Calculated properties

reidite (zirconium silicate) (I4$_1$/a) | rigid-ion Morse (force field) | volume per atom: 9.9 A^3/atom; vs experimental value: volume 9.81 Å³/atom (diffraction)
Cd1 Hg2 Te6 Zn3 (Cm) | Stillinger-Weber (force field) | volume per atom: 31.0 A^3/atom
Hf4NbN5 (I4/mmm) | MACE-MPA-0 (machine-learned potential) | volume per atom: 11.5 A^3/atom
Al1 Ga2 N3 (P3m1), at 8 GPa | GGA-PBEsol | volume per atom: 10.6 A^3/atom
Ge3 Hf1 O8 (C2/m) | r²SCAN | volume per atom: 10.1 A^3/atom
Hf2 N3 V1 (I4/mmm) | MACE-MPA-0 (machine-learned potential) | volume per atom: 11.0 A^3/atom
As3 Rb1 Zn4 (P4/mmm), +0.8% uniaxial strain along [110] | CHGNet 0.3.0+D3(BJ) (machine-learned potential) | volume per atom: 21.6 A^3/atom; vs experimental value: unstrained As3 Rb1 Zn4 (P4/mmm): volume 22.52 Å³/atom (200 K, diffraction)
Li2 Nb1 O6 Ta1 (R3), at 6 GPa | GGA-PBE | volume per atom: 10.4 A^3/atom
As2 Ga3 N1 (I$\bar{4}$m2) | PET-OMat-S (machine-learned potential) | volume per atom: 19.1 A^3/atom
Ba4PbZr5O15 (P4/mmm) | GGA-PBE | volume per atom: 15.0 A^3/atom
AlB2-type HfB2 (P6/mmm), -3% uniaxial strain along [0001] | GGA-PBE | volume per atom: 9.8 A^3/atom; vs experimental value: unstrained HfB2 (P6/mmm): volume 9.90 Å³/atom (diffraction)
C3 Hf1 Nb1 Ta1 (I4mm) | SevenNet-l3i5 (machine-learned potential) | volume per atom: 11.8 A^3/atom
Ga3 N4 Y1 (R$\bar{3}$m) | GGA-PBE | volume per atom: 11.0 A^3/atom
CaTi2O4 (Cmcm), +1.6% uniaxial strain along [010] | PET-OMat-S (machine-learned potential) | volume per atom: 11.0 A^3/atom; vs experimental value: unstrained CaTi2O4 (Cmcm): volume 10.87 Å³/atom (diffraction)
Al1 Ni2 (P$\bar{3}$m1), +1.5% uniaxial strain along [11-20] | EAM (force field) | volume per atom: 10.9 A^3/atom
PtPdNi2 (C2/m) | GGA-PBEsol | volume per atom: 12.9 A^3/atom
tetragonal potassium hexabromostannate, +2.4% biaxial strain in the (001) plane | PBE+D3 | volume per atom: 34.4 A^3/atom
ScSi2NbO8 (I-4m2), +1.2% biaxial strain in the (001) plane | MACE-MPA-0 (machine-learned potential) | volume per atom: 11.0 A^3/atom
Ba2 O6 Ti1 Zr1 (P4/mmm), +2% uniaxial strain along [110] | rigid-ion Morse (force field) | volume per atom: 14.0 A^3/atom
cubic ceria, -2% biaxial strain in the (111) plane | SevenNet-0 (machine-learned potential) | volume per atom: 13.4 A^3/atom; vs experimental value: unstrained CeO2 (Fm-3m): volume 13.20 Å³/atom (diffraction)
Au (Fm-3m) | GGA-PBEsol | volume per atom: 17.0 A^3/atom; vs experimental value: volume 16.88 Å³/atom (293 K, diffraction)
Mg2Zn3O5 (Imm2), -1% biaxial strain in the (010) plane | MACE-MPA-0+D3(BJ) (machine-learned potential) | volume per atom: 11.9 A^3/atom
calcium copper oxychloride (I4/mmm), -1% biaxial strain in the (001) plane | LDA | volume per atom: 14.7 A^3/atom; vs experimental value: unstrained Ca2CuO2Cl2 (I4/mmm): volume 15.99 Å³/atom (diffraction)
Mg3 Na2 P2 S1 (P4/mmm) | GGA-PBEsol | volume per atom: 18.8 A^3/atom
Sc2Sn2O7 (Fd-3m) | PET-OMat-S (machine-learned potential) | volume per atom: 12.1 A^3/atom
Al1 As1 In1 Sb1 (Pm) | PET-OMAD-S+D3(BJ) (machine-learned potential) | volume per atom: 27.6 A^3/atom
manganese mononitride (I$\bar{4}$m2), -0.75% biaxial strain in the (001) plane | GGA-PBE | volume per atom: 9.9 A^3/atom
In2 N1 Sb1 (P3m1) | SevenNet-l3i5 (machine-learned potential) | volume per atom: 23.5 A^3/atom
Ga1 Se1 Te1 Tl1 (Fmmm) | GGA-PBEsol | volume per atom: 27.5 A^3/atom
AlTaS4 (Cmmm) | GGA-PBE | volume per atom: 20.0 A^3/atom
Al2 As1 Bi1 (R3m) | PET-OMAD-S (machine-learned potential) | volume per atom: 27.1 A^3/atom
beta-tungsten diphosphide, +0.5% biaxial strain in the (100) plane | GGA-PBE | volume per atom: 15.0 A^3/atom; vs experimental value: unstrained WP2 (Cmc21): volume 14.64 Å³/atom (diffraction)